DFT results

According to r2SCAN, lithium metaborate dihydrate (LiB(OH)₄) (Pbca) has a hydrostatic pressure coefficient of the energy gap of 125 meV/GPa, a calculated ∂Eg/∂(ln V) of -5.05 eV, a calculated rate of change of the minimum vertical gap with the natural logarithm of volume of -5.05 eV and a hydrostatic bulk modulus of 40.4 GPa.

At the r2SCAN level, Ta4NiP (P4/mcc) shows a Vzz(Ta) of 12.1 ×10²¹ V/m², an asymmetry parameter of the electric field gradient at Ta of 0.37, an unsigned quadrupole coupling constant (QCC) of Ta of 931 MHz, a max. NQR freq. (Ta) of 197 MHz, a Vzz(Ni) of 4.19 ×10²¹ V/m² and an asymmetry parameter of the electric field gradient at Ni of 0.00.

According to r2SCAN, Ho₂ZrS₅ (Pnma) has a V/N of 20.1 Å^3/atom.

At the r2SCAN level, Ni₁₂In₃Sb (P4/mmm) shows a Fermi-level DOS projected onto Ni 3d orbitals (per eV per Ni atom) of 0.75, a Fermi-level DOS projected onto In 5s orbitals (per eV per In atom) of 0.093, a Fermi-level DOS projected onto In 5p orbitals (per eV per In atom) of 0.13, a Fermi-level DOS projected onto Sb 5s orbitals (per eV per Sb atom) of 0.022 and a Fermi-level DOS projected onto Sb 5p orbitals (per eV per Sb atom) of 0.15.

According to r²SCAN+rVV10, LaSc₅Sb₆ (C2/m) has an unscreened intraband plasma energy of 2.43 eV, a lowest plasmon energy ħω_pl of 15.08 eV, a fraction of incident sunlight absorbed by an opaque specimen of 56 %, a daylight transmittance of a 10 nm film of 29 %, a width of the hyperbolic frequency range of 0.00 eV and an average interband contribution to Im(ε) in the 800–2500 nm range of 12.

According to r2SCAN, Pt4AgBi (F-43m) has a Vzz(Ag) of 0.00 ×10²¹ V/m² and a Vzz(Bi) of 0.00 ×10²¹ V/m².

At the HSE06 level, CuNiFe₂Cr₈S₁₆ (R3m) shows a calculated energy band gap of 0.87 eV.

At the r2SCAN level, Ba₃Rh₂Zn₄ (C2/m) shows a Drude plasma frequency of 3.34 eV, an RMS Fermi velocity of 4.97 ×10⁵ m/s, a bulk resistivity × electron mean free path of 23.2 ×10⁻¹⁶ Ω m², a lowest free-carrier plasma energy of 2.65 eV, a largest principal plasma frequency of 3.85 eV and a resistivity × MFP along the best axis of 18.0 ×10⁻¹⁶ Ω m².

At the r²SCAN+U level, LiCeF₄ (I4₁/a) shows a Vzz(Li) of 0.095 ×10²¹ V/m², an asymmetry parameter of the electric field gradient at Li of 0.00, an unsigned quadrupole coupling constant (QCC) of Li of 0.092 MHz, a max. NQR freq. (Li) of 0.046 MHz, a Vzz(F) of -2.57 ×10²¹ V/m² and an asymmetry parameter of the electric field gradient at F of 0.09.

At the r²SCAN+U level, manganese tantalate (MnTa₂O₆) (P4₂/mnm) shows a V/N of 11.8 Å^3/atom. Experimentally, MnTa2O6 (Pbcn) has a volume of 11.71 Å³/atom (diffraction).

At the r²SCAN+rVV10 level, LiUO₂(AsO₄)·4H₂O (P4/n) shows a Vzz(As) of -0.87 ×10²¹ V/m², an asymmetry parameter of the electric field gradient at As of 0.00, an unsigned quadrupole coupling constant (QCC) of As of 6.58 MHz and a max. NQR freq. (As) of 3.29 MHz.

According to HSE06, LaSbS₂Br₂ (P2₁/c) has a calculated energy band gap of 2.99 eV.